First-principles data

[r²SCANh] galena (PbS) [Fm-3m]: shear modulus of a randomly oriented polycrystal = 33.1 GPa, Young's modulus (isotropic average) = 83.9 GPa, aggregate Poisson's ratio = 0.265, second-order elastic constant C11 = 142 GPa, second-order elastic constant C12 = 18.4 GPa, second-order elastic constant C13 = 18.4 GPa; vs observed: shear modulus 31.9 GPa (295 K, Voigt-Reuss-Hill average of measured elastic constants), Young's modulus 71.5 GPa (galena), Poisson's ratio 0.27 (295 K, Voigt-Reuss-Hill average of measured elastic constants), C11 124 GPa, C12 29.8 GPa (300 K)
[r²SCAN+D3] Cs2KMnF6 [Fm-3m]: K0 = 41 GPa
[rev-vdW-DF2] Ag2In2GeSe6 [Cc]: volume per atom = 26.4 Å^3/atom; vs observed: volume 25.76 Å³/atom (diffraction)
[B3LYP] alpha-Mg2SiO4: unit-cell parameter a = 10.273 Å, b-axis length = 6.010 Å, c-axis length = 4.774 Å; vs observed: a = 10.19, b = 5.978, c = 4.753 Å (diffraction, on the paper's own axes)
[DFT-r2SCAN] ω-WB2: aggregate Poisson's ratio = 0.214, second-order elastic constant C11 = 622 GPa, second-order elastic constant C12 = 147 GPa, second-order elastic constant C13 = 199 GPa, second-order elastic constant C33 = 723 GPa, second-order elastic constant C66 = 237 GPa
[r²SCANh] europium fluoride EuF3 [Pnma]: m_spin(Eu) = 5.90 μB
[LAK] europium magnesium antimonide EuMg2Sb2 [P-3m1]: volume per atom = 30.6 Å^3/atom; vs observed: volume 29.49 Å³/atom (diffraction)
[DFT-r2SCAN] SmAlO3 [Pnma]: unit-cell parameter a = 5.291 Å, b-axis length = 7.471 Å, c-axis length = 5.283 Å; vs observed: a = 5.29, b = 7.474, c = 5.291 Å (diffraction, on the paper's own axes)
[vdW-DF2] D022 TaPd3 [I4/mmm]: formation energy per atom = -0.39 eV atom⁻¹; vs observed: formation enthalpy -144.4 kJ/mol (direct synthesis calorimetry at 1473 K)
[r²SCANh] alpha-TeO2 [P41212]: static relative permittivity = 19.9; vs observed: static permittivity 23.4 (single crystal, 298 K)
[r²SCAN+D3] YGa [Cmcm]: unit-cell parameter a = 4.297 Å, b-axis length = 10.816 Å, c-axis length = 4.050 Å; vs observed: a = 4.302, b = 10.86, c = 4.073 Å (diffraction, on the paper's own axes)
[PBE0] indium arsenide InAs: calculated smallest direct band-gap energy Eg,dir = 0.90 eV; vs observed: band gap 0.36 eV
[DFT-PBEsol] cubic Sc2O3 [Ia-3]: electronic dielectric constant = 4.64; vs observed: electronic permittivity 3.96 (square of refractive index)
[RPBE] cubic SrCl2: static relative permittivity = 10.2; vs observed: static permittivity 9.19 (298 K)
[r²SCANh] NaSc(SeO3)2 [Pnma]: formation energy per atom = -1.87 eV atom⁻¹
[PBE+D3] potassium rhenium hydride K2ReH9 [P-62m]: formation energy per atom = -0.29 eV atom⁻¹
[optB86b-vdW] Mo2BC [Cmcm]: unit-cell parameter a = 3.095 Å, b-axis length = 17.454 Å, c-axis length = 3.064 Å
[DFT-HSE06] KAg2PS4 [I-42m]: volume per atom = 23.2 Å^3/atom; vs observed: volume 22.56 Å³/atom (diffraction)
[CAM-B3LYP] xenotime YPO4 [I41/amd], on the r2SCAN structure: calculated smallest direct band-gap energy Eg,dir = 11.31 eV; vs observed: optical gap 8.55 eV (powder, 7 K, exciton peak in VUV luminescence excitation spectrum)
[BLYP] Ag8GeS6 [Pna21] (remark: it relaxed far from the starting structure): calculated smallest direct band-gap energy Eg,dir = 0.55 eV; vs observed: band gap 1.39 eV (single crystal, photocurrent quantum yield spectra)
[DFT-HSE06] stannite Cu2ZnSnSe4: formation energy per atom = -0.53 eV atom⁻¹; vs observed: Cu2ZnSnSe4 (I-4): formation enthalpy -391.91 kJ/mol (298 K, calorimetry from elements)
[MS2] cubic BAs [F-43m]: volume per atom = 13.4 Å^3/atom; vs observed: volume 13.63 Å³/atom (diffraction)
[RPBE] γ'-MoC [P63/mmc]: K0 = 323 GPa
[DFT-HSE06] NbS2Cl2 [C2/m] (remark: it relaxed far from the starting structure): unit-cell parameter a = 6.322 Å, b-axis length = 11.076 Å, c-axis length = 8.117 Å, β angle = 112.72 degrees; vs observed: a = 6.278, b = 11.091, c = 6.693 Å (crystal structure determination, on the paper's own axes)
[BEEF-vdW, with its ensemble's spread] antifluorite Na2Te: formation energy per atom = -0.96 eV atom⁻¹; vs observed: formation enthalpy -349.4 kJ/mol (298 K)
[vdW-DF3-opt2] YbAgGe [P-62m]: m_spin(Yb) = 0.00 μB; vs observed: ordered moment 1.62 μB (for Yb, neutron diffraction)
[revPBE] rock salt VN: calculated energy gap = 0.00 eV; vs observed: band gap 0 eV (NaCl type, a metal, no gap)
[DFT-r2SCAN] barium cobalt fluoride BaCoF4 [Cmc21] (remark: in its own antiferromagnetic order): magnetization M = 0.00 μB per atom
[HSEsol] Li2MoO4 [R-3]: calculated energy gap = 6.13 eV
[vdW-DF2] perovskite RbCoF3 (remark: without LO-TO splitting): highest Γ-point phonon frequency = 339 cm-1; vs observed: highest zone-centre phonon 372.6 cm⁻¹ (infrared reflectivity fit)
[BLYP] α-Al2O3 [R-3c]: electronic dielectric constant = 3.20; vs observed: electronic permittivity 3.1 (single crystal, 300 K)
[r²SCAN+D3] Pd2MnSn [Fm-3m]: formation energy per atom = -0.55 eV atom⁻¹